TlPaCl6 (R-3)
functional: r²SCAN+rVV10
volume: 31.7 Å³/atom

K2PbS2 (No. 14)
functional: r²SCAN+rVV10
volume: 31.2 Å³/atom

CsCl-type HfRh
functional: r2SCAN
volume: 17.2 Å³/atom
experiment: volume = 16.80 Å³/atom (diffraction)

MgSn2Se4 (No. 12)
functional: r²SCAN+rVV10
volume: 25.0 Å³/atom

C4H3Cl4O4Rb (No. 2)
functional: r²SCAN+rVV10
volume: 15.2 Å³/atom
experiment: volume = 16.44 Å³/atom (295 K, diffraction)

Ti4InAsN2 (No. 187)
functional: r2SCAN
volume: 13.6 Å³/atom

Sr2MgIn3Ga4 (No. 115)
functional: r2SCAN
volume: 24.6 Å³/atom

Sr2Sb2O2Se3 (No. 12)
functional: r2SCAN
volume: 24.0 Å³/atom
experiment: Sr2Sb2O2Se3 (P21/c): volume = 24.05 Å³/atom (295 K, diffraction)

Ba3Pt2As4 (No. 12)
functional: r²SCAN+rVV10
volume: 26.1 Å³/atom

CuVS3 (No. 62)
functional: r2SCAN
volume: 18.0 Å³/atom

BaSn2O3 (No. 74)
functional: r2SCAN
volume: 21.5 Å³/atom

Rb2Pu3O8(TeO3)2 (No. 2)
functional: r²SCAN+U
volume: 17.9 Å³/atom

WPd12Zn3 (No. 123)
functional: r2SCAN
volume: 14.6 Å³/atom

Li3Mg2PuO6 (C2/m)
functional: r²SCAN+U
volume: 10.2 Å³/atom

C4H14Cl2N2S2Te (No. 2)
functional: r²SCAN+rVV10
volume: 11.9 Å³/atom
experiment: volume = 12.28 Å³/atom (183 K, diffraction)

Ba2AgAuZn (No. 11)
functional: r2SCAN
volume: 31.8 Å³/atom

Ti2Mo3Si3 (No. 72)
functional: r2SCAN
volume: 14.5 Å³/atom

Ti3P-type Nb3Si (P42/n)
functional: r2SCAN
volume: 17.0 Å³/atom
experiment: volume = 16.95 Å³/atom (diffraction)

C10H16BrCuN4S2 (No. 15)
functional: r²SCAN+rVV10
volume: 10.8 Å³/atom

La2Mg2Sb3 (No. 12)
functional: r²SCAN+rVV10
volume: 29.6 Å³/atom

ScCoZn (No. 189)
functional: r2SCAN
volume: 15.3 Å³/atom

Ce8TaS17 (C2/m)
functional: r2SCAN
volume: 23.3 Å³/atom

BaLaPuO6 (P-31c)
functional: r²SCAN+U
volume: 18.3 Å³/atom

CoRh3 (No. 187)
functional: r2SCAN
volume: 13.2 Å³/atom